{"formula": "K2TiF6", "sg": "P-3m1", "case": "Ba substituting for K, 1 in 6", "xc": "RPBE", "M_tot per cell [μ_B]": 1, "largest atomic spin magnetic moment [μ_B]": 0.311}
{"formula": "cubic CsO₄Cl(001)", "case": "d_slab = 8.1 Å", "xc": "MACE-MPA-0 (machine-learned potential)", "surface energy γ [J/m²]": 0.08}
{"formula": "In4AlP2As3", "sg": "C2", "xc": "DFT-PBE", "me* [m_e]": 0.05}
{"formula": "ordered CdSe₀.₅Te₀.₅(112̄0)", "sg": "R3m", "case": "d_slab = 4.5 Å", "xc": "DFT-PBEsol", "calculated energy band gap [eV]": 1.91}
{"formula": "ordered InSe₀.₅S₀.₅(100)", "sg": "Pmn2₁", "case": "d_slab = 4.0 Å", "xc": "DFT-PBEsol", "mean nearest-neighbour distance [Å]": 2.584, "slab thickness d between the centres of the outermost atoms [Å]": 3.227, "shortest interatomic contact [Å]": 2.513}
{"formula": "LaNi₂Ge₂(100)", "sg": "I4/mmm", "case": "d_slab = 8.3 Å", "xc": "DFT-PBEsol", "vacuum work function [eV]": 3.94}
{"formula": "ZrTiO4", "sg": "P21", "case": "(100) surface, 4.8 Å film", "xc": "DFT-PBE", "remark": "doubtful: it includes the strain energy of another functional's geometry", "surface energy γ [J/m²]": 1.14}
{"formula": "SnSSe", "sg": "Cm", "case": "two-dimensional crystal, 2 monolayers", "xc": "HSE06@PBE", "calculated energy band gap [eV]": 1.45, "measured": "SnSSe (alloy, P-3m1): band gap 1.59 eV (nanostructure, diffuse reflectance)"}